PBEsol predicts that bcc elemental chromium has a density of electronic states g(E) within roughly 0.4 eV on either side of the Fermi level of 0.778 states/eV per atom.

r2SCAN+rVV10 predicts that VMoNi₄ (Pmmn) (2/2 superlattice) has a density of electronic states g(E) within roughly 0.4 eV on either side of the Fermi level of 0.732 states/eV per atom.

WC predicts that BaLiAgGa (P21/m) (2 + 2 superlattice) has a density of electronic states g(E) within roughly 0.4 eV on either side of the Fermi level of 0.592 states/eV per atom.

PBEsol gives Hf₂Zr₂FeCoNi₂ (Amm2) (2/2 superlattice) a density of electronic states g(E) within roughly 0.4 eV on either side of the Fermi level of 0.858 states/eV per atom.

PBEsol predicts that Sr₂Fe₂Bi₂N (C2/m) (remark: not the ground state) has a density of electronic states g(E) within roughly 0.4 eV on either side of the Fermi level of 0.715 states/eV per atom, a DOS spin polarization near EF of -5.29 % and a maximum site-projected spin moment of 0.506 Bohr magnetons.

r²SCAN gives SrAu₂Sn₂ (P4/nmm) a density of electronic states g(E) within roughly 0.4 eV on either side of the Fermi level of 0.401 states/eV per atom.

r2SCAN+D3(BJ) predicts that NbSeS (R-3m) (2/2 superlattice) has a density of electronic states g(E) within roughly 0.4 eV on either side of the Fermi level of 0.529 states/eV per atom.

SCAN gives Nb2Co4AlGa (P4/mmm) (1 + 1 superlattice) a density of electronic states g(E) within roughly 0.4 eV on either side of the Fermi level of 0.296 states/eV per atom, a DOS spin polarization near EF of 49.46 % and a maximum site-projected spin moment of 1.191 Bohr magnetons.

WC predicts that Au₄CuIn (Cmmm) has a density of electronic states g(E) within roughly 0.4 eV on either side of the Fermi level of 0.295 states/eV per atom.

HISS predicts that FeCo₂Ir₂ZnGa₂ (P4/mmm) (2/2 superlattice) has a density of electronic states g(E) within roughly 0.4 eV on either side of the Fermi level of 0.320 states/eV per atom, a DOS spin polarization near EF of -38.57 % and a maximum site-projected spin moment of 3.445 Bohr magnetons.

WC predicts that TaTeS₃ (Ama2) has a density of electronic states g(E) within roughly 0.4 eV on either side of the Fermi level of 0.306 states/eV per atom.

mTASK predicts that U₂CuNiP₄ (P-4m2) (1/1 superlattice) has a density of electronic states g(E) within roughly 0.4 eV on either side of the Fermi level of 0.806 states/eV per atom, a DOS spin polarization near EF of 77.98 % and a maximum site-projected spin moment of 1.975 Bohr magnetons.

BEEF-vdW predicts that Nb4PdIn (Cmmm) has a density of electronic states g(E) within roughly 0.4 eV on either side of the Fermi level of 0.761 states/eV per atom.

PBEsol+SOC gives Zr₄CoRh (P4/mmm) (1/1 superlattice) a density of electronic states g(E) within roughly 0.4 eV on either side of the Fermi level of 1.018 states/eV per atom, a maximum site-projected spin moment of 0.728 Bohr magnetons and a largest magnitude of the atomic orbital moment μL of 0.041 Bohr magnetons.

MS1 predicts that Mg₄Y₆AlZn (P2/c) (2/2 superlattice) has a density of electronic states g(E) within roughly 0.4 eV on either side of the Fermi level of 0.830 states/eV per atom.

PBEsol predicts that MoNi3Cu4 (P-4m2) has a density of electronic states g(E) within roughly 0.4 eV on either side of the Fermi level of 0.991 states/eV per atom and a maximum site-projected spin moment of 0.000 Bohr magnetons.

r2SCAN+SOC gives Ba2Sr2Pt2AuZn (P-6m2) (2 + 2 superlattice) a density of electronic states g(E) within roughly 0.4 eV on either side of the Fermi level of 0.636 states/eV per atom.

r2SCAN-L gives WRh₂Ni (Amm2) (remark: doubtful: the average over energy may be far from the value at the Fermi level itself, and can even change the other way) a density of electronic states g(E) within roughly 0.4 eV on either side of the Fermi level of 0.733 states/eV per atom.

rSCAN predicts that Ti₂Co₂SiGe (P2₁/m) (2/2 superlattice) has a density of electronic states g(E) within roughly 0.4 eV on either side of the Fermi level of 0.720 states/eV per atom.

r²SCAN gives Ba2PtCuBiSb (P3m1) (2 + 2 superlattice) (remark: doubtful: differences from other cells or methods may come from unequal k-meshes, smearings or other settings) a density of electronic states g(E) within roughly 0.4 eV on either side of the Fermi level of 0.460 states/eV per atom.

MS2 predicts that Ta6GaPt (Pm-3) has a density of electronic states g(E) within roughly 0.4 eV on either side of the Fermi level of 1.086 states/eV per atom.

PBEsol+SOC gives CoNi (P4/mmm) (3 + 3 superlattice) a density of electronic states g(E) within roughly 0.4 eV on either side of the Fermi level of 1.251 states/eV per atom, a maximum site-projected spin moment of 1.631 Bohr magnetons and a largest magnitude of the atomic orbital moment μL of 0.070 Bohr magnetons. In experiments on CoNi (alloy, Fm-3m), the ordered moment is 1.8 μB (for Co, neutron diffuse scattering).

AM05 predicts that ScRh₂NiB (P4/mmm) (remark: doubtful: the average over energy may be far from the value at the Fermi level itself, and can even change the other way) has a density of electronic states g(E) within roughly 0.4 eV on either side of the Fermi level of 0.179 states/eV per atom.

SOGGA predicts that HfZrCdC (C2/m) (2 + 2 superlattice) has a density of electronic states g(E) within roughly 0.4 eV on either side of the Fermi level of 0.421 states/eV per atom.

rVV10 predicts that PdTeSe (P3m1) (3/3 superlattice) has a density of electronic states g(E) within roughly 0.4 eV on either side of the Fermi level of 0.513 states/eV per atom.

HSE06 predicts that B2 RhAl (Pm-3m) has a density of electronic states g(E) within roughly 0.4 eV on either side of the Fermi level of 0.212 states/eV per atom.

r2SCAN+rVV10 predicts that CoNiIr₄Si₄ (P-3m1) (2/2 superlattice) has a density of electronic states g(E) within roughly 0.4 eV on either side of the Fermi level of 0.329 states/eV per atom.

PBEsol gives CoPdNi6Ge4 (P4mm) (2 + 2 superlattice) a density of electronic states g(E) within roughly 0.4 eV on either side of the Fermi level of 0.499 states/eV per atom.

LDA+SOC predicts that La2Au2AlInGa4 (Pmm2) (1 + 1 superlattice) has a density of electronic states g(E) within roughly 0.4 eV on either side of the Fermi level of 0.317 states/eV per atom.

r²SCAN predicts that TiCo2CuAlGa (Pmc21) (2 + 2 superlattice) has a density of electronic states g(E) within roughly 0.4 eV on either side of the Fermi level of 0.550 states/eV per atom.

LAK gives SrMg₃Ag₂ (P6/mmm) a density of electronic states g(E) within roughly 0.4 eV on either side of the Fermi level of 0.504 states/eV per atom.

LDA gives Ta₂Pd (I4/mcm) a density of electronic states g(E) within roughly 0.4 eV on either side of the Fermi level of 0.863 states/eV per atom.